compound	symmetry	functional	result	lab value
orthorhombic InS	Pnnm	HSE06 hybrid DFT	calculated smallest direct gap 2.25 eV	smallest direct gap 2.58 eV (orthorhombic, single crystal, 10 K, optical absorption)
CsF3	Cmcm	HSE06 hybrid DFT	calculated smallest direct gap 4.21 eV	-
Zn2P2S6	C2/m	HSE06+D3	calculated smallest direct gap 3.51 eV; crystal density 3.38 g/cm3; ΔE vs. competing phases -20 meV atom⁻¹	density 3.207 g/cm³ (monoclinic, calculated from X-ray cell)
3R-GaSe	-	vdW-DF-cx	calculated smallest direct gap 0.79 eV	band gap 2.0 eV
Na3AsO2S2	Cm	HSE06 hybrid DFT	calculated smallest direct gap 4.57 eV	-
RbK2CuS2	C2/c	r2SCAN+rVV10	calculated smallest direct gap 2.45 eV	-
KCa4(BO3)3	Ama2	HSE06 hybrid DFT	calculated smallest direct gap 6.51 eV	-
K2O	Pnma	HSE06 hybrid DFT	calculated smallest direct gap 3.67 eV	-
ScCuAsI	P-3m1	HSE06 hybrid DFT	calculated smallest direct gap 1.98 eV	-
Cs2SnP2O7	P4bm	HSE06 hybrid DFT	calculated smallest direct gap 4.81 eV	-
CaMnAsH	R-3m	HSE06 hybrid DFT	calculated smallest direct gap 2.35 eV	-
K2TeSe2	Immm	HSE06 hybrid DFT	calculated smallest direct gap 1.20 eV	-